{"compound": "In2PAs", "space_group": "#160", "system": "neutral V_P, vs. pure elements, 28 atoms/cell", "method": "PBE", "E_f [eV]": 2.4}
{"compound": "TiSn3S4Te3Se", "space_group": "#8", "method": "r2SCAN", "electronic DOS in a window of about ±0.4 eV centered on the Fermi energy [states/eV per atom]": 0.283, "mixing energy relative to TiSn3S4Te4 and TiSn3S4Se4 in the C2/m structure [meV/atom]": 9.114}
{"compound": "Bi2Sb2SeS3Te2", "space_group": "#6", "system": "2D sheet, thickness 1 layer", "method": "HSE06@PBE", "calculated smallest direct gap [eV]": 1.791}
{"compound": "Al5As4Sb", "space_group": "I-4", "system": "Te substituting for Sb, 1 in 4", "method": "PBE", "remark": "doubtful", "net spin magnetization integrated over the cell [μB]": 0.116, "highest spin moment of any atom [μB]": 0.002}
{"compound": "InSbSe3", "space_group": "R3m", "system": "sheet, 1 layer", "method": "vdW-DF-cx", "energy of cleavage [J m-2]": 0.3}
{"compound": "α-Si3N4", "system": "neutral V_N (site 2 of 4), supercell of 28 atoms", "method": "PBEsol", "average nearest-neighbor outward relaxation at the defect site [Å]": -0.076, "largest atomic shift in the host crystal [Å]": 0.083}
{"compound": "BaCa3Zn2N4", "space_group": "#38", "method": "PBE", "unit cell dimension a [Å]": 5.325, "unit-cell edge length b [Å]": 5.383, "unit-cell parameter c [Å]": 12.71}
{"compound": "Ge2SSe", "space_group": "P21/m", "system": "sheet, 3 layers", "method": "rev-vdW-DF2", "calculated smallest direct gap [eV]": 1.169, "expt.": "bulk Ge2SSe (alloy, Pnma): smallest direct gap = 1.38 eV (polarised absorption and photoreflectance)"}
{"compound": "chalcopyrite CuGaSe2 (110)", "space_group": "#122", "system": "film thickness 4.0 Å", "method": "SevenNet-l3i5 (machine-learned potential)", "surface energy γ [J m-2]": 0.3}
{"compound": "wurtzite ZnO", "space_group": "P63mc", "system": "(10-10) surface, 5.7 Å film", "method": "PET-MAD-S 1.6 (machine-learned potential)", "surface energy γ [J m-2]": 1.0}
{"compound": "brunogeierite (Fe2GeO4)", "method": "SevenNet-l3i5 (machine-learned potential)", "volume per atom [Å3/atom]": 11, "expt.": "volume = 10.63 Å³/atom (diffraction)"}
{"compound": "PbSnO2", "space_group": "#129", "system": "2D sheet, N = 2 layers", "method": "HSE06@PBE", "valence band maximum below the vacuum level [eV]": 5.9}
{"compound": "Ag3Al4", "space_group": "C2/m", "system": "(100) surface, 11.4 Å film", "method": "PBEsol", "surface energy γ [J m-2]": 1.1}
{"compound": "SnGeSe2 (110)", "space_group": "#36", "system": "film thickness 12.5 Å", "method": "PBE", "surface energy γ [J m-2]": 0.2}
{"compound": "ZnSiO3", "space_group": "C2/m", "method": "rigid-ion Morse (force field)", "remark": "doubtful: it relaxed to a cell whose proportions differ from the given one's by over 8%", "wavenumber of the lowest-lying optical phonon at the Brillouin zone centre (negative if imaginary) [1/cm]": 101.5}
{"compound": "LaAgO2", "space_group": "R-3m", "method": "PBE", "formation energy [eV per atom]": -2.2}
{"compound": "AgBiOCl2", "space_group": "Cmcm", "method": "LDA", "volume per atom [Å3/atom]": 20}
{"compound": "ThCd3 (0001)", "space_group": "#194", "system": "film thickness 9.8 Å", "method": "PBEsol", "work function Φ [eV]": 3.6}
{"compound": "InNbP2Br2", "space_group": "Pm", "system": "sheet, 2 layers", "method": "HSE06@PBE", "calculated smallest direct gap [eV]": 1.352}
{"compound": "In2AlGaN4", "space_group": "#6", "method": "LDA", "average nearest-neighbor distance around Ga (CN = 4) [Å]": 1.941, "average nearest-neighbor distance around Al (CN = 4) [Å]": 1.902}
{"compound": "trirutile ZnSb2O6 (100)", "system": "film thickness 9.4 Å", "method": "PBEsol", "conduction band minimum below the vacuum level [eV]": 6.6}
{"compound": "Mo3Sn", "system": "(0001)-cut slab, thickness t ≈ 9 Å", "method": "PBEsol", "unit cell dimension a [Å]": 5.700, "average nearest-neighbor distance [Å]": 2.659, "thickness t measured between outermost atomic centres [Å]": 7.628}
{"compound": "Hf2Ti2CN3", "space_group": "#160", "method": "PBE", "electronic DOS in a window of about ±0.4 eV centered on the Fermi energy [states/eV per atom]": 0.340}
{"compound": "AlIn5N6", "space_group": "#157", "method": "MACE-MPA-0 (machine-learned potential)", "B0 [GPa]": 123}